Simulation summary

Task: estimate the DFT (PBEsol) result for tetragonal ZrGeO4 (P-4m2) (remark: without LO-TO splitting).
Answer: maximum zone-center phonon frequency (no LO-TO splitting) 699 1/cm
When ZrGeO4 (I41/a) is measured, the highest zone-centre phonon is 802 cm⁻¹ (powder, Raman spectroscopy).

Q: What does PET-OMat-S (machine-learned potential) give for Mg2ZrVS6 (R3) (remark: without LO-TO splitting)?
A: The maximum zone-center phonon frequency (no LO-TO splitting) is 346 1/cm.

Task: estimate the DFT (PBE) result for RbAu (Pm-3m) (remark: without LO-TO splitting).
Answer: maximum zone-center phonon frequency (no LO-TO splitting) 60 1/cm

Q: What does DFT (PBEsol) give for orthorhombic CrB (-2% uniaxial strain along [010]) (remark: without LO-TO splitting)?
A: The maximum zone-center phonon frequency (no LO-TO splitting) is 841 1/cm.

Task: estimate the DFT (PBEsol) result for cubic FeMgCaH6 (F-43m) (+1.5% biaxial strain in the (110) plane, other dimensions held) (remark: without LO-TO splitting).
Answer: maximum zone-center phonon frequency (no LO-TO splitting) 1797 1/cm

Task: estimate the LDA+U result for trigonal AlInCu2Se4 (P-3m1) (remark: without LO-TO splitting).
Answer: maximum zone-center phonon frequency (no LO-TO splitting) 366 1/cm

Task: estimate the MACE-MPA-0+D3(BJ) (machine-learned potential) result for tetragonal Zr2BiCsO6 (P4/mmm) (remark: without LO-TO splitting).
Answer: maximum zone-center phonon frequency (no LO-TO splitting) 778 1/cm

Q: What does DFT (PBE) give for RuNiSi (F-43m) (remark: without LO-TO splitting)?
A: The maximum zone-center phonon frequency (no LO-TO splitting) is 281 1/cm.

Q: What does MACE-MPA-0 (machine-learned potential) give for SrPb2Zr3O9 (Amm2) (remark: without LO-TO splitting)?
A: The maximum zone-center phonon frequency (no LO-TO splitting) is 757 1/cm.

Task: estimate the MACE-MPA-0 (machine-learned potential) result for tetragonal MnMg4O5 (I4/mmm) (remark: without LO-TO splitting).
Answer: maximum zone-center phonon frequency (no LO-TO splitting) 516 1/cm

Task: estimate the SevenNet-0 (machine-learned potential) result for monoclinic NbBi2Y4SbS14 (C2/m) (remark: without LO-TO splitting).
Answer: maximum zone-center phonon frequency (no LO-TO splitting) 376 1/cm

Task: estimate the CHGNet 0.3.0 (machine-learned potential) result for hexagonal Mn2Ta (P6_3/mmc) (+0.8% biaxial strain in the (0001) plane) (remark: without LO-TO splitting).
Answer: maximum zone-center phonon frequency (no LO-TO splitting) 183 1/cm

Q: What does DFT (PBEsol) give for trigonal GaCu2AlO4 (P-3m1) (remark: without LO-TO splitting)?
A: The maximum zone-center phonon frequency (no LO-TO splitting) is 775 1/cm.

Q: What does PET-OMat-S (machine-learned potential) give for tetragonal Zr2Zn (I4/mmm) (remark: without LO-TO splitting)?
A: The maximum zone-center phonon frequency (no LO-TO splitting) is 195 1/cm.

Q: What does DFT (PBE) give for cubic TaK2SbO6 (Fm-3m) (remark: without LO-TO splitting)?
A: The maximum zone-center phonon frequency (no LO-TO splitting) is 812 1/cm.

Q: What does DFT (PBE) give for ZnTe (+3.6% biaxial strain in the (001) plane) (remark: without LO-TO splitting)?
A: The maximum zone-center phonon frequency (no LO-TO splitting) is 159 1/cm.
Experimentally, unstrained ZnTe (zinc blende, F-43m) has a highest zone-centre phonon of 177 cm⁻¹ (single crystal, 300 K, off-resonance Raman).